{"formula": "LuNiGe2", "sg": "No. 71", "xc": "DFT-PBE", "a [angstrom]": 4.118, "unit-cell edge length b [angstrom]": 8.458, "length of lattice vector c [angstrom]": 15.82, "measured": "a = 4.092, b = 8.418, c = 15.742 Å (single crystal, 295 K, single-crystal X-ray diffraction, on the paper's own axes)"}
{"formula": "NbNi5O8", "sg": "No. 12", "xc": "PBE+U", "a [angstrom]": 10.22, "unit-cell edge length b [angstrom]": 6.181, "length of lattice vector c [angstrom]": 6.024, "lattice parameter β (conventional cell) [°]": 125.5}
{"formula": "Mg2HfSnO6", "sg": "No. 225", "case": "at 4.5 GPa", "xc": "DFT (r2SCAN)", "a [angstrom]": 7.957, "density [g/cm^3]": 5.826, "average nearest-neighbor distance [angstrom]": 2.149, "mean Mg-site bond distance (CN = 12) [angstrom]": 2.813}
{"formula": "PdAu", "sg": "No. 166", "case": "-1% biaxial strain in the (0001) plane", "xc": "DFT-PBEsol", "a [angstrom]": 2.804, "length of lattice vector c [angstrom]": 13.90, "density [g/cm^3]": 15.96, "average nearest-neighbor distance [angstrom]": 2.804, "minimum distance from Au to its nearest neighbors [angstrom]": 2.804, "first-shell Au bond distance (max.) [angstrom]": 2.827}
{"formula": "wurtzite LiBr", "sg": "P63mc", "xc": "DFT-PBEsol", "a [angstrom]": 4.138, "length of lattice vector c [angstrom]": 6.609, "density [g/cm^3]": 2.943, "average nearest-neighbor distance [angstrom]": 2.514, "minimum distance from Li to its nearest neighbors [angstrom]": 2.514, "first-shell Li bond distance (max.) [angstrom]": 2.521, "measured": "LiBr (rock salt, Fm-3m): density 3.47 g/cm³ (295 K, X-ray density)"}
{"formula": "Nd2Sc2Mn4Ge7", "sg": "No. 42", "xc": "DFT-PBE", "a [angstrom]": 5.465, "unit-cell edge length b [angstrom]": 19.74, "length of lattice vector c [angstrom]": 19.68}
{"formula": "KRbCd2O3", "sg": "No. 166", "case": "at 1 GPa", "xc": "DFT-PBE", "a [angstrom]": 6.767, "length of lattice vector c [angstrom]": 14.33, "density [g/cm^3]": 3.484, "average nearest-neighbor distance [angstrom]": 2.414, "minimum distance from K to its nearest neighbors [angstrom]": 3.384, "first-shell K bond distance (max.) [angstrom]": 3.384}
{"formula": "PrCuAl3", "sg": "No. 107", "xc": "DFT-PBEsol", "a [angstrom]": 4.223, "length of lattice vector c [angstrom]": 10.41, "density [g/cm^3]": 5.106, "average nearest-neighbor distance [angstrom]": 2.537, "minimum distance from Pr to its nearest neighbors [angstrom]": 3.131, "first-shell Pr bond distance (max.) [angstrom]": 3.354}
{"formula": "δ-GaSe", "sg": "P63mc", "case": "+4.5% biaxial strain in the (0001) plane", "xc": "PBE+D3(BJ)", "a [angstrom]": 3.949, "length of lattice vector c [angstrom]": 30.82, "density [g/cm^3]": 4.745, "average nearest-neighbor distance [angstrom]": 2.495, "minimum distance from Ga to its nearest neighbors [angstrom]": 2.460, "first-shell Ga bond distance (max.) [angstrom]": 2.531, "measured": "unstrained GaSe (4-layer polytype, P63mc): a = 3.755, c = 31.99 Å (crystal structure determination); unstrained GaSe (phase not stated): density 5.03 g/cm³ (298 K)"}
{"formula": "LaYO3", "sg": "P-3m1", "case": "+2.4% biaxial strain in the (0001) plane", "xc": "DFT (LDA)", "a [angstrom]": 3.852, "length of lattice vector c [angstrom]": 11.20, "density [g/cm^3]": 6.363, "average nearest-neighbor distance [angstrom]": 2.327, "minimum distance from O to its nearest neighbors [angstrom]": 2.212, "first-shell O bond distance (max.) [angstrom]": 2.827}
{"formula": "Co2NiSn2S2", "sg": "No. 12", "case": "+1% uniaxial strain along [001]", "xc": "DFT-PBEsol", "a [angstrom]": 9.168, "unit-cell edge length b [angstrom]": 5.308, "length of lattice vector c [angstrom]": 5.388, "density [g/cm^3]": 7.436, "average nearest-neighbor distance [angstrom]": 2.292, "minimum distance from S to its nearest neighbors [angstrom]": 2.147}
{"formula": "Ba2SrTi3O9", "sg": "No. 65", "xc": "DFT-PBEsol", "a [angstrom]": 5.585, "unit-cell edge length b [angstrom]": 16.74, "length of lattice vector c [angstrom]": 3.946, "density [g/cm^3]": 5.850, "average nearest-neighbor distance [angstrom]": 2.131}
{"formula": "HfTa2MoC4", "sg": "R3m", "case": "-1.5% uniaxial strain along [1-100]", "xc": "DFT (r2SCAN)", "a [angstrom]": 3.133, "length of lattice vector c [angstrom]": 31.15, "density [g/cm^3]": 12.76, "average nearest-neighbor distance [angstrom]": 2.212, "minimum distance from Hf to its nearest neighbors [angstrom]": 2.254, "first-shell Hf bond distance (max.) [angstrom]": 2.286}
{"formula": "WSTe", "sg": "No. 8", "case": "-2.4% uniaxial strain along [100]", "xc": "PBE+D3(BJ)", "a [angstrom]": 13.24, "unit-cell edge length b [angstrom]": 3.342, "length of lattice vector c [angstrom]": 10.22, "density [g/cm^3]": 9.035, "average nearest-neighbor distance [angstrom]": 2.500, "minimum distance from S to its nearest neighbors [angstrom]": 2.390}
{"formula": "PtInSn", "sg": "No. 216", "xc": "DFT-PBEsol", "a [angstrom]": 6.403, "density [g/cm^3]": 10.84, "average nearest-neighbor distance [angstrom]": 2.773}
{"formula": "In2GaSe3", "case": "2D form, -1% uniaxial strain along a shortest lattice vector", "xc": "DFT-PBEsol", "a [angstrom]": 3.870, "unit-cell edge length b [angstrom]": 20.41, "average nearest-neighbor distance [angstrom]": 2.547, "out-of-plane distance between the outermost atoms [angstrom]": 5.535, "minimum distance from Ga to its nearest neighbors [angstrom]": 2.456, "first-shell Ga bond distance (max.) [angstrom]": 2.485}
{"formula": "BaAuInAs2", "sg": "No. 156", "case": "+1.5% uniaxial strain along [0001]", "xc": "DFT-PBEsol", "a [angstrom]": 4.440, "length of lattice vector c [angstrom]": 8.011, "density [g/cm^3]": 7.271, "average nearest-neighbor distance [angstrom]": 2.775, "minimum distance from As to its nearest neighbors [angstrom]": 2.564, "first-shell As bond distance (max.) [angstrom]": 2.764}
{"formula": "Si2N2O", "sg": "Cmc21", "case": "+2.4% biaxial strain in the (001) plane", "xc": "DFT-PBEsol", "a [angstrom]": 9.145, "unit-cell edge length b [angstrom]": 5.653, "length of lattice vector c [angstrom]": 4.826, "density [g/cm^3]": 2.667, "average nearest-neighbor distance [angstrom]": 1.683, "minimum distance from Si to its nearest neighbors [angstrom]": 1.650, "measured": "Si2N2O (Cmc21): a = 8.891, b = 5.478, c = 4.83 Å (diffraction, on the paper's own axes); unstrained Si2N2O (sinoite, Cmc21): density 2.84 g/cm³ (calculated density)"}
{"formula": "Ag6CuCrF12", "sg": "R-3", "xc": "PBE+U", "a [angstrom]": 9.798, "length of lattice vector c [angstrom]": 11.28}
{"formula": "B4 magnesium oxide", "case": "+0.75% biaxial strain in the (0001) plane", "xc": "DFT-PBE", "a [angstrom]": 3.337, "length of lattice vector c [angstrom]": 5.056, "density [g/cm^3]": 2.746, "average nearest-neighbor distance [angstrom]": 1.995, "minimum distance from O to its nearest neighbors [angstrom]": 1.995, "first-shell O bond distance (max.) [angstrom]": 2.009, "measured": "unstrained MgO (Fm-3m): density 3.58 g/cm³ (Irtran 5)"}
{"formula": "Hf3ZrO8", "sg": "No. 25", "case": "-0.8% biaxial strain in the (001) plane", "xc": "DFT-PBE", "a [angstrom]": 3.569, "unit-cell edge length b [angstrom]": 7.136, "length of lattice vector c [angstrom]": 5.260, "density [g/cm^3]": 9.355, "average nearest-neighbor distance [angstrom]": 2.058, "minimum distance from Zr to its nearest neighbors [angstrom]": 2.068}
{"formula": "RuCoNiPdSi8", "sg": "No. 160", "xc": "DFT-PBE", "a [angstrom]": 3.894, "length of lattice vector c [angstrom]": 39.38, "density [g/cm^3]": 5.297, "average nearest-neighbor distance [angstrom]": 2.371}
{"formula": "Bi2O3 (bismuth(III) oxide)", "sg": "No. 164", "xc": "DFT-PBE", "a [angstrom]": 3.887, "length of lattice vector c [angstrom]": 6.040, "density [g/cm^3]": 9.792, "average nearest-neighbor distance [angstrom]": 2.407, "minimum distance from Bi to its nearest neighbors [angstrom]": 2.337, "first-shell Bi bond distance (max.) [angstrom]": 2.366, "measured": "Bi2O3 (α (bismite), P21/c): density 9.371 g/cm³ (298 K, X-ray density)"}
{"formula": "W3Ag2", "sg": "No. 69", "xc": "DFT-PBEsol", "a [angstrom]": 3.163, "unit-cell edge length b [angstrom]": 4.443, "length of lattice vector c [angstrom]": 22.85, "density [g/cm^3]": 15.87, "average nearest-neighbor distance [angstrom]": 2.715, "minimum distance from Ag to its nearest neighbors [angstrom]": 2.727}
{"formula": "WMoO6", "sg": "No. 123", "case": "at 7.5 GPa", "xc": "DFT-PBE", "a [angstrom]": 3.780, "length of lattice vector c [angstrom]": 7.560, "density [g/cm^3]": 5.776, "average nearest-neighbor distance [angstrom]": 1.888, "minimum distance from Mo to its nearest neighbors [angstrom]": 1.885, "first-shell Mo bond distance (max.) [angstrom]": 1.890}
{"formula": "PbZrO3 (PZO)", "sg": "No. 99", "case": "-0.75% biaxial strain in the (001) plane", "xc": "DFT-PBE", "a [angstrom]": 4.133, "length of lattice vector c [angstrom]": 4.364, "density [g/cm^3]": 7.717, "average nearest-neighbor distance [angstrom]": 2.143, "minimum distance from O to its nearest neighbors [angstrom]": 1.974, "first-shell O bond distance (max.) [angstrom]": 2.098, "measured": "unstrained PbZrO3 (Pbam): density 8.3 g/cm³"}
{"formula": "Zn2SnSiO6", "sg": "No. 146", "case": "+2.4% biaxial strain in the (0001) plane", "xc": "DFT-PBEsol", "a [angstrom]": 5.200, "length of lattice vector c [angstrom]": 13.47, "density [g/cm^3]": 5.902, "average nearest-neighbor distance [angstrom]": 1.894, "minimum distance from Zn to its nearest neighbors [angstrom]": 1.987, "first-shell Zn bond distance (max.) [angstrom]": 2.255}
{"formula": "IrAuGe2", "sg": "No. 31", "xc": "DFT-PBEsol", "a [angstrom]": 3.737, "unit-cell edge length b [angstrom]": 5.788, "length of lattice vector c [angstrom]": 6.146, "density [g/cm^3]": 13.35, "average nearest-neighbor distance [angstrom]": 2.484}
{"formula": "NiAgAl3", "sg": "No. 156", "case": "+3.6% biaxial strain in the (0001) plane", "xc": "DFT-PBE", "a [angstrom]": 4.376, "length of lattice vector c [angstrom]": 15.23, "density [g/cm^3]": 4.882, "average nearest-neighbor distance [angstrom]": 2.473, "minimum distance from Al to its nearest neighbors [angstrom]": 2.349, "first-shell Al bond distance (max.) [angstrom]": 3.015}
{"formula": "TiAlO3", "sg": "No. 161", "case": "+2% uniaxial strain along [1-100]", "xc": "DFT-PBEsol", "a [angstrom]": 5.027, "length of lattice vector c [angstrom]": 13.29, "density [g/cm^3]": 4.272, "average nearest-neighbor distance [angstrom]": 1.899, "minimum distance from Ti to its nearest neighbors [angstrom]": 1.999, "first-shell Ti bond distance (max.) [angstrom]": 2.100}
{"formula": "Cs2BaSnI6", "sg": "No. 83", "case": "-0.5% biaxial strain in the (001) plane", "xc": "DFT-PBEsol", "a [angstrom]": 8.677, "length of lattice vector c [angstrom]": 6.561, "density [g/cm^3]": 4.314, "average nearest-neighbor distance [angstrom]": 3.310, "minimum distance from I to its nearest neighbors [angstrom]": 3.099, "first-shell I bond distance (max.) [angstrom]": 3.353}
{"formula": "wurtzite copper iodide", "xc": "DFT-PBE", "a [angstrom]": 4.288, "length of lattice vector c [angstrom]": 7.056, "density [g/cm^3]": 5.629, "average nearest-neighbor distance [angstrom]": 2.631, "measured": "a = 4.31 Å (β (wurtzite), high-temperature phase, stable 402-440 C, high-temperature X-ray diffraction); CuI (F-43m): density 5.63 g/cm³ (298 K)"}